DFT results

Formula & Symmetry & experimental value & Functional & Remark & Formation energy [eV per atom] \\
\hline
Sn2PbSi5 & Cm & - & r²SCAN & - & 0.23 \\
C$_5$Si$_4$Zr & Imm2 & - & PET-MAD-S 1.6 (machine-learned potential) & - & -0.20 \\
Ge$_2$Si$_2$TiZr & F222 & - & LAK & doubtful: it includes the strain energy of another functional's geometry & -0.32 \\
MgHo2Co2 & Cmmm & - & PBE & - & -0.20 \\
ZrSi6C7 & R3m & - & MACE-MPA-0 (machine-learned potential) & - & -0.14 \\
SnSi2CGe2 & P3m1 & - & r2SCAN+rVV10 & doubtful: it includes the strain energy of another functional's geometry & 0.36 \\
Mo$_4$S$_3$Se$_5$ & P3m1 & - & r2SCAN+rVV10 & doubtful: it includes the strain energy of another functional's geometry & -0.85 \\
AgClInN & R3m & - & PET-OMat-S (machine-learned potential) & doubtful: it includes the strain energy of another functional's geometry & -0.04 \\
Na$_4$O$_4$Sn & P-1 & - & revPBE & doubtful: it includes the strain energy of another functional's geometry & -1.43 \\
O$_6$PbSc$_2$Zr & R32 & - & PBE & doubtful: it includes the strain energy of another functional's geometry & -2.80 \\
AlAs$_2$In & P-3m1 & - & r²SCAN & doubtful: it includes the strain energy of another functional's geometry & -0.01 \\
elpasolite Cl$_6$Cs$_2$LaLi & Fm-3m & - & LDA & - & -2.35 \\
As$_6$SbSn$_5$ & Cm & - & LDA & - & 0.02 \\
WV3O8 & Pmmm & - & PW91 & - & -2.49 \\
O$_8$SiSn$_2$Ti & Cmm2 & - & r²SCAN & doubtful: it includes the strain energy of another functional's geometry & -2.47 \\
Ge3ZrO8 & Cmmm & - & PW91 & doubtful: it includes the strain energy of another functional's geometry & -1.63 \\
B$_2$N$_7$Sc$_4$Y & Cm & - & PBE & - & -1.23 \\
CdClSbSn & Amm2 & - & TPSS & doubtful: it includes the strain energy of another functional's geometry & -0.25 \\
C$_2$LuNi & Amm2 & - & PBEsol & - & -0.38 \\
NiPd$_3$Te$_4$ & R3m & - & rev-vdW-DF2 & - & -0.24 \\
Cr$_2$F$_5$ & C2/c & - & r²SCAN & doubtful: it includes the strain energy of another functional's geometry & -2.92 \\
Cu$_3$S$_3$Sb & R3c & Cu3S3Sb (P21/c): formation enthalpy -189.3 kJ/mol, or -0.2803 eV/atom (powder, 298 K, EMF with solid electrolyte) & LDA & doubtful: it includes the strain energy of another functional's geometry & -0.26 \\
Cu$_3$Pd$_3$Sn$_2$ & R-3m & - & PBEsol & doubtful: it includes the strain energy of another functional's geometry & -0.22 \\
N$_2$ScY & P4/mmm & - & LAK & - & -1.91 \\